CsCl-type TlCa (Pm-3m, cubic); MACE-MPA-0 (machine-learned potential); volume: 29.7 Å³/atom [observed: volume = 28.47 Å³/atom (diffraction)]
wurtzite GaN (P63mc); GFN1-xTB (tight binding); volume: 13.0 Å³/atom [observed: volume = 11.52 Å³/atom (diffraction)]
rhombohedral Ni3TeO6 (R3, rhombohedral), -2% (0001) biaxial strain; r2SCAN; volume: 10.1 Å³/atom [observed: unstrained Ni3TeO6 (R3): volume = 10.34 Å³/atom (diffraction)]
ZrTiN2 (P4/mmm), +1.5% biaxial strain in the (100) plane; PBEsol; volume: 10.9 Å³/atom
tetragonal CaTi2SnO6 (calcium titanium tin oxide) (P4/mmm, tetragonal); PBEsol; volume: 11.6 Å³/atom
trigonal ordered Ge0.75Si0.25 (P3m1, trigonal); PBEsol; volume: 22.2 Å³/atom
monoclinic Na3Ag2V2F13 (sodium silver vanadium fluoride) (C2/m, monoclinic); PBE+U; volume: 13.2 Å³/atom
wurtzite HgS; SCAN; volume: 25.7 Å³/atom [observed: HgS (F-43m): volume = 25.05 Å³/atom (diffraction)]